First-principles data

Q: What does PBE give for ScNbO4 [P-4m2, #115]?
A: The average volume per atom is 10.8 Å³/atom.

Task: estimate the SevenNet-l3i5 (machine-learned potential) result for D022 MoAl3 (-0.8% axial strain in the [110] direction).
Answer: average volume per atom 15.2 Å³/atom
When unstrained MoAl3 (Cm) is measured, the volume is 15.11 Å³/atom (diffraction).

Q: What does PBEsol give for In3P2As [P3m1, #156]?
A: The average volume per atom is 26.3 Å³/atom.

Q: What does GFN1-xTB (tight binding) give for NaMo6Se8 [R-3] (at 4 GPa)?
A: The average volume per atom is 19.0 Å³/atom.
In experiments on NaMo6Se8 (R-3) at ambient pressure, the volume is 20.66 Å³/atom (300 K, diffraction).

Task: estimate the PBEsol result for R8 Ge [R-3] (-2.25% biaxial strain in the (11-20) plane).
Answer: average volume per atom 20.0 Å³/atom
Experimentally, unstrained Ge (Fd-3m) has a volume of 22.63 Å³/atom (diffraction).

Q: What does LDA give for GeBi2Te4 [I-4m2, #119]?
A: The average volume per atom is 32.1 Å³/atom.
In the lab, GeBi2Te4 (R-3m) shows a volume of 29.61 Å³/atom (diffraction).

Q: What does MACE-MPA-0 (machine-learned potential) give for V6PN2 [P-31m, #162]?
A: The average volume per atom is 11.8 Å³/atom.

Q: What does RPBE give for NbN [Fm-3m]?
A: The average volume per atom is 10.9 Å³/atom.
Experiment gives NbN (Fm-3m) a volume of 10.57 Å³/atom (diffraction).